Al3Ga4As6Sb [#119] was studied in PET-OMat-S (machine-learned potential), where its elastic constant C44 equals 45.74 GPa, its Poisson's ratio (Hill average) equals 0.247 and its Vickers hardness (empirical estimate) equals 5.458 GPa.
Within SevenNet-0 (machine-learned potential), WGeSi [#107] is found to have an elastic constant C44 of 48.11 GPa, a Poisson's ratio (Hill average) of 0.363, a longitudinal speed of sound in a polycrystal of 4.855 km/s, a transverse speed of sound in a polycrystal of 2.251 km/s and an elastic Debye temperature of 309.5 K.
Within EAM (force field), AlCu2Co2 [#139] is found to have an elastic constant C44 of 85.29 GPa, a Poisson's ratio (Hill average) of 0.356, a longitudinal speed of sound in a polycrystal of 4.300 km/s, a transverse speed of sound in a polycrystal of 2.035 km/s and an elastic Debye temperature of 294.4 K.
Mg2Co [P6222] was studied in EAM (force field) (remark: doubtful: it relaxed to a cell whose proportions differ from the given one's by over 8%), where its elastic constant C44 equals 16.12 GPa and its highest zone-centre vibration of the computed cell equals 323.4 cm⁻¹.
ordered CdS0.4Se0.4Te0.2 [#119] was studied in Stillinger-Weber (force field), where its elastic constant C44 equals 35.45 GPa, its Poisson's ratio (Hill average) equals 0.259, its longitudinal speed of sound in a polycrystal equals 4.138 km/s, its transverse speed of sound in a polycrystal equals 2.359 km/s and its elastic Debye temperature equals 258.1 K.
ZnHg2S2Se [#156] was studied in PET-OMat-S+D3(BJ) (machine-learned potential), where its elastic constant C44 equals 17.33 GPa, its Poisson's ratio (Hill average) equals 0.354, its longitudinal speed of sound in a polycrystal equals 3.429 km/s, its transverse speed of sound in a polycrystal equals 1.628 km/s and its elastic Debye temperature equals 187.1 K.
Y6GaB2Pb [#123] was studied in PET-OMAD-S (machine-learned potential), where its elastic constant C44 equals 41.00 GPa.
Within PET-OMat-S (machine-learned potential), beta-Sn3N4 [#176] is found to have an elastic constant C44 of 20.21 GPa, a Poisson's ratio (Hill average) of 0.376, a Vickers hardness (empirical estimate) of 4.481 GPa, a longitudinal speed of sound in a polycrystal of 5.113 km/s, a transverse speed of sound in a polycrystal of 2.280 km/s and an elastic Debye temperature of 297.1 K. In experiments on Sn3N4 (Fd-3m), the nanoindentation hardness is 13 GPa (polycrystal, load 0.003 N, nanoindentation).
Within PET-OMat-S (machine-learned potential), Ta2NbN3 [P-6] is found to have an elastic constant C44 of 188.9 GPa.
NiZnSn2 [P-3m1] was studied in PET-OMat-S (machine-learned potential), where its elastic constant C44 equals 32.52 GPa.
Within GGA-PBE, Sn7Ge3Si2 [#156] (remark: doubtful) is found to have an elastic constant C44 of 24.69 GPa, a Poisson's ratio (Hill average) of 0.318 and a Vickers hardness (empirical estimate) of 2.813 GPa.
ordered ZnSe0.5S0.5 [#115] was studied in r²SCAN, where its elastic constant C44 equals 44.99 GPa, its Poisson's ratio (Hill average) equals 0.302, its longitudinal speed of sound in a polycrystal equals 4.919 km/s, its transverse speed of sound in a polycrystal equals 2.621 km/s and its elastic Debye temperature equals 315.5 K.
ordered Hf0.5Zr0.5N [#187] was studied in PET-MAD-S 1.6 (machine-learned potential), where its elastic constant C44 equals 148.4 GPa and its Poisson's ratio (Hill average) equals 0.194.
NbZr2C2N [#164] was studied in PET-OMAD-S (machine-learned potential), where its elastic constant C44 equals 182.9 GPa, its Poisson's ratio (Hill average) equals 0.238, its longitudinal speed of sound in a polycrystal equals 7.795 km/s, its transverse speed of sound in a polycrystal equals 4.573 km/s and its elastic Debye temperature equals 662.7 K.
MnCoFe5Ni [P4/mmm] was studied in PET-OMat-S (machine-learned potential), where its elastic constant C44 equals 110.8 GPa and its highest zone-centre vibration of the computed cell equals 313.1 cm⁻¹.
Within PET-OMAD-S (machine-learned potential), Cs2Zn2Cl3Br3 [P-6m2] is found to have an elastic constant C44 of 2.70 GPa and a highest zone-centre vibration of the computed cell of 250.6 cm⁻¹.